## CaSnF6 (No. 149), at 8 GPa
LDA results
computed minimum direct band gap: 5.726 eV

## tellurium disulfide (No. 166), +2.4% uniaxial strain along [11-20]
HSEsol results
computed minimum direct band gap: 0.967 eV

## RbLaIn2I6 (No. 146)
LDA results
computed minimum direct band gap: 2.212 eV

## Sr2TeI2 (No. 164), +1% biaxial strain in the (0001) plane
B1WC results
computed minimum direct band gap: 4.183 eV

## Na2HgSe2 (No. 139), -0.8% biaxial strain in the (001) plane
HSE06 results
computed minimum direct band gap: 2.307 eV

## SrSn3S4 (R-3m)
DD-RSH-CAM results
computed minimum direct band gap: 0.492 eV

## BaTiSe3 (P4mm)
HISS results
remark: doubtful
computed minimum direct band gap: 1.187 eV
observed: BaTiSe3 (P31c): band gap 0.2 eV (lowest absorption edge in polarised infrared transmission)

## rutile SnO2 (P42/mnm), +3.6% biaxial strain in the (110) plane
PBEsol results
computed minimum direct band gap: 0.151 eV
observed: SnO2 (P42/mnm): band gap 3.7 eV (n-type)